Hg2SSe (R3m) | PET-OMat-S (machine-learned potential) | volume 28.9 Å³/atom
AlMo3Nb3Rh (Pmm2) | LDA | volume 15.6 Å³/atom
SiTa (Fm-3m) | SevenNet-l3i5 (machine-learned potential) | volume 17.0 Å³/atom
PdPt2 (P-3m1) | PET-OMat-S (machine-learned potential) | volume 15.5 Å³/atom
SnSi4C5 (P3m1) | PBE | volume 11.6 Å³/atom
Cd2CoCs3F9 (Amm2) | PBE+U | volume 18.0 Å³/atom
Hg2STe (P3m1), -2% uniaxial strain along [0001] | PW91 | volume 31.6 Å³/atom
N4Ta3V3 (P4mm) | PET-OMat-S (machine-learned potential) | volume 11.1 Å³/atom
C2SiTi (P6_3mc), +3% biaxial strain in the (0001) plane | PBEsol | volume 11.9 Å³/atom
4H-germanium (P6_3/mmc) | GFN1-xTB (tight binding) | volume 24.4 Å³/atom; vs observed: Ge (Fd-3m): volume 22.64 Å³/atom (298 K, diffraction)
AgCuO6Ta2 (R32) | PET-OMat-S (machine-learned potential) | volume 11.8 Å³/atom
germylene (P2_12_12_1) | LDA | volume 11.3 Å³/atom